First-principles data

SiSn [Pmma, no. 51]
functional: DFT-PBE
wavenumber of the lowest-lying optical phonon at the Brillouin zone centre (negative if imaginary): 60.62 cm⁻¹

potassium niobium oxide KNbO₃ [Pm3̄m, no. 221]
functional: AM05
mean atomic volume: 12.7 Å³ per atom
lab value: KNbO3 (P4mm): volume = 12.98 Å³/atom (diffraction)

InGa₂PAs₂ [P3m1, no. 156], under uniaxial strain of +2% in the [112̄0] direction
functional: PET-OMat-S (machine-learned potential)
strain energy Es: 2.433 meV per atom
applied uniaxial stress (σ > 0 for tension): 1.593 GPa

HfZr₃C₃N [R3m, no. 160], +1.6% (0001) biaxial strain
functional: MS2
N(E) within ~0.2 eV of EF: 0.150 states/eV per atom

Al₇Ga₂P₃As₆ [Cm, no. 8], under uniaxial strain of -4.5% in the [100] direction
functional: GLLB-SC
directional harmonic mean hole mass ⟨1/mh*⟩⁻¹: 0.284 m₀

scandium aluminum nitride ScAlN₂ [I4₁/amd, no. 141]
functional: MACE-MPA-0 (machine-learned potential)
E − E(C2/m): -18.07 meV per atom

cubic InN, +2% [111] uniaxial strain, lateral dimensions fixed
functional: DFT (LDA)
remark: without LO-TO splitting
top zone-centre optical mode: 455 cm⁻¹
lab value: InN (F-43m): highest zone-centre phonon = 457 cm⁻¹ (film, Raman scattering)

tungsten titanium oxide WTiO₄ [Cmmm, no. 65], P = 2.5 GPa
functional: DFT-PBEsol
mean atomic volume: 10.7 Å³ per atom

BiSbSe₃, two-dimensional structure
functional: DFT-PBE
E_vac − E_VBM: 5.69 eV

La-Au-Al compound LaAuAl₃ [I4mm, no. 107], P = 1.5 GPa
functional: DFT-PBEsol
wavenumber of the lowest-lying optical phonon at the Brillouin zone centre (negative if imaginary): 84.29 cm⁻¹

Hf₃SiO₈ [Immm, no. 71], under uniaxial strain of +1.6% in the [010] direction
functional: HSE06@PBE
theoretical electronic band gap: 4.65 eV

hcp Mg [P63/mmc], +2% biaxial strain in the (0001) plane
functional: DFT-PBE
mean atomic volume: 23.5 Å³ per atom
lab value: unstrained Mg (P63/mmc): volume = 23.24 Å³/atom (diffraction)